Calculated properties

With PBEsol, we obtain for Mn2FeS4 (No. 12) a bulk modulus of 139 GPa.
With MACE-MPA-0 (machine-learned potential), we obtain for Ti2Ta2NiCo6 (No. 156) a formation energy of -0.20 eV per atom.
With r²SCAN, we obtain for Hf3PAs (No. 63) a volume of 19.4 Å³ per atom.
Calculations on Al2PtCo (No. 4) with HSE06 yield a density of states within about 0.4 eV of the Fermi level of 0.185 states/eV per atom, a spin polarisation near the Fermi level of -27.91 % and a largest spin moment on one atom of 1.469 μB.
With MS-B86bl, we obtain for A15 trivanadium silicide a formation energy of -0.46 eV per atom. Measurements on it find a formation enthalpy of -150.62 kJ/mol, or -0.39028 eV/atom (298 K).
With HSE06@PBE, we obtain for spinel Ge2SiN4 (biaxially strained by -2.25% in the (001) plane) a calculated smallest direct gap of 2.780 eV.
With optB88-vdW, we obtain for PbVO3 (P21/m) (spins ferromagnetic) (remark: doubtful: it includes the strain energy of another functional's geometry) a formation energy of -2.17 eV per atom.
With LDA, we obtain for Cs2Sr2PAs (P4mm) a calculated smallest direct gap of 0.983 eV.
Calculations on CuRh (No. 221) with PET-OMat-S (machine-learned potential) yield a volume of 13.1 Å³ per atom.
With SCAN0, we obtain for Ga2SiSe (No. 122) ([100], [001] shear strain component = +1.5%) a calculated smallest direct gap of 2.612 eV and a median energy of the optical transitions of 5.253 eV.
With MACE-MPA-0 (machine-learned potential), we obtain for Li2CP2 (No. 139) (remark: doubtful: it relaxed to a cell whose proportions differ from the given one's by over 8%; without LO-TO splitting) a highest zone-center phonon of 1135 cm⁻¹.
Calculations on ZnCu2SiSe2Te2 (No. 5) with PBEsol yield a bulk modulus of 65 GPa.
With HSE06, we obtain for AuIn2 (Fm-3m) (+3% biaxial strain in the (110) plane) a volume of 24.5 Å³ per atom. Measurements on unstrained AuIn2 (Fm-3m) find a volume of 22.91 Å³/atom (diffraction).
With PBEsol+D3, we obtain for Ga2InSe3 (No. 12) (remark: doubtful: it includes the strain energy of another functional's geometry) a formation energy of -0.51 eV per atom.
Calculations on Au2MnLi (No. 225) with WC yield a volume of 15.4 Å³ per atom.
With PBEsol+SOC, we obtain for Fe6PtNi (I4/mmm) a density of states within about 0.4 eV of the Fermi level of 1.329 states/eV per atom, a largest spin moment on one atom of 2.461 μB and a largest orbital moment on one atom, in size of 0.073 μB.
With PBEsol+D3(BJ), we obtain for SbF3 (Ama2) a calculated smallest direct gap of 4.730 eV.
With LDA (VWN), we obtain for Bi2BaSe6 (No. 162) (remark: doubtful) a density of states within about 0.2 eV of the Fermi level of 0.367 states/eV per atom.
Calculations on hexagonal WO3 (P6/mmm) (+1.12% shear strain between [1-100] and [0001]) with PET-OMat-S (machine-learned potential) yield an energy relative to the unstrained cell of 0.364 meV/atom and a shear stress of 0.658 GPa.
Calculations on Co2CaGe2 (No. 139) (constrained to the GdCo2Ge2 lattice) with PBEsol yield a mean distance to the nearest neighbour of 2.450 Å and a mean distance from the Ca site to its 16 nearest neighbours of 3.125 Å.
Calculations on Ni5Co2Mn5 (No. 12) with PBEsol (remark: doubtful) yield a mean distance from the Mn site to its 12 nearest neighbours of 2.491 Å.
Calculations on NiIr5 (No. 65) with SevenNet-l3i5 (machine-learned potential) yield a lowest optical phonon at the zone centre (negative if imaginary) of 68.45 cm⁻¹.
Calculations on SbB3N4 (No. 8) with r2SCAN+rVV10 (remark: doubtful) yield a hole mass (harmonic mean over directions) of 1.715 m_e.
Calculations on PdK2S2 (No. 36) with revTPSS yield an electron effective mass of 0.78 electron masses.